We ran LDA on a (100) slab of MnP-type PtSi (11.2-Å-thick slab) (remark: doubtful: it includes the strain energy of another functional's geometry) and found that its specific surface energy is 1.85 J m-2.
When Ca2ZrRuO6 in I4/m is calculated with PBE (remark: doubtful: it includes the strain energy of another functional's geometry), the E_f is -2.53 eV atom⁻¹.
We ran PBEsol on a (110) slab of InSb (13.8-Å-thick slab) and found that its mean nearest-neighbour distance is 2.811 Å, its film thickness t from the outermost nuclear positions is 12.13 Å and its shortest interatomic distance is 2.798 Å.
When a (001) slab of rock salt SnSe (9.0-Å-thick slab) is calculated with HSE06, the computed minimum direct energy gap is 0.640 eV. In experiments on bulk SnSe (orthorhombic (GeS-type, Pnma)), the smallest direct gap is 1.07 eV (single crystal, 20 K, photoreflectance).
When EuGe2-type CaSi2 in P-3m1 is calculated with PBE, the density of states within about 0.4 eV of the Fermi energy is 0.190 states/eV per atom.
When a (010) slab of CoNiGeSi in Pmn21, orthorhombic (16.0-Å-thick slab) is calculated with PBE, the WF is 4.68 eV.
We ran PET-OMat-S (machine-learned potential) on a (100) slab of Pt2Si in I4/mmm, tetragonal (7.9-Å-thick slab) and found that its specific surface energy is 1.45 J m-2.
When a (010) slab of ordered WGe0.5Si1.5 in Cmmm, orthorhombic (4.0-Å-thick slab) is calculated with PBEsol, the density of states within about 0.2 eV of the Fermi energy is 1.041 states/eV per atom.
When hcp Ir is calculated with revPBE, the density of states within about 0.2 eV of the Fermi energy is 1.226 states/eV per atom.
We ran PBE on a zinc dopant on an indium site (Zn_{In}) in ordered Sc0.6In0.4N in C2/m, monoclinic (sublattice concentration 1/6) and found that its computed maximum gap around the Fermi energy is 1.452 eV and its computed HOMO-LUMO gap is 0.000 eV.
When the (11-20) surface of Si3CGe2 in P3m1 (5.5 Å film) is calculated with PBE, the density of states within about 0.2 eV of the Fermi energy is 0.402 states/eV per atom.
When Zr4CN3 in Pm-3m, cubic is calculated with PBEsol, the volume per atom is 12.0 A^3/atom.
When the (010) surface of In2AlPAs2 in Cm (6.3 Å film) is calculated with r2SCAN (remark: doubtful: it includes the strain energy of another functional's geometry), the specific surface energy is 0.75 J m-2.
When Ag6Al5InO12 in P-31m, trigonal is calculated with HSEsol (remark: doubtful: it includes the strain energy of another functional's geometry), the enthalpy of mixing ΔH_mix from the P63/mmc end members AgInO2 and AgAlO2 is 29.29 meV per atom.
We ran PBE+D3(BJ) on a molybdenum dopant on a niobium site (Mo_{Nb}) in SbNbS4 in P3m1, trigonal (sublattice concentration 1/4) and found that its density of states within about 0.4 eV of the Fermi energy is 0.477 states/eV per atom.
When a neutral niobium antisite on the silicon site (Nb_{Si}) (next to 1 Mo, 3 Nb, 9 Si and 1 Ta) in TaNbMoSi6 in P2, monoclinic (36-atom host supercell) is calculated with PBE, the average displacement of first-nearest-neighbor atoms away from the defect site is 0.018 Å and the largest displacement magnitude among host-lattice atoms is 0.134 Å.
We ran PBE+D3(BJ) on InGa3TeS3 in P3m1, trigonal and found that its volume per atom is 24.9 A^3/atom.
We ran LDA (VWN) on a copper dopant on a palladium site (Cu_{Pd}) (next to 3 Ni and 9 Pd) in NiPd in P-3m1, trigonal (x_Cu = 16.7%) and found that its density of states within about 0.4 eV of the Fermi energy is 1.486 states/eV per atom, its spin polarisation in the vicinity of the Fermi level is -46.79 %, its net μ_spin per cell is 4.622 μ_B and its maximum local spin moment is 0.753 μ_B.
We ran MACE-MPA-0 (machine-learned potential) on Ni3AgCu2Sn2 in Cmmm, orthorhombic and found that its bulk elastic modulus is 125 GPa.
We ran PBEsol on a (100) slab of Mg2SnSiN4 in I-4, tetragonal (11.8-Å-thick slab) and found that its computed minimum direct energy gap is 0.220 eV.
We ran PBE on a neutral missing oxygen atom (v_{O}) (next to 1 Ge, 1 Hf and 1 Si) in HfGe2SiO8 in Cmmm, orthorhombic (24-atom host supercell) and found that its computed maximum gap around the Fermi energy is 2.623 eV and its computed HOMO-LUMO gap is 2.623 eV.
When a (10-11) slab of CaZn2Sb2 in P-3m1, trigonal (6.9-Å-thick slab) is calculated with SevenNet-l3i5 (machine-learned potential), the specific surface energy is 0.26 J m-2.
When a (101) slab of SrCu2As2 in I4/mmm, tetragonal (3.9-Å-thick slab) is calculated with r2SCAN, the density of states within about 0.2 eV of the Fermi energy is 0.310 states/eV per atom.
We ran r2SCAN on Ca2Y2CAs2 in P-6m2, hexagonal (remark: doubtful: the average over energy may be far from the value at the Fermi level itself, and can even change the other way) and found that its density of states within about 0.4 eV of the Fermi energy is 0.098 states/eV per atom.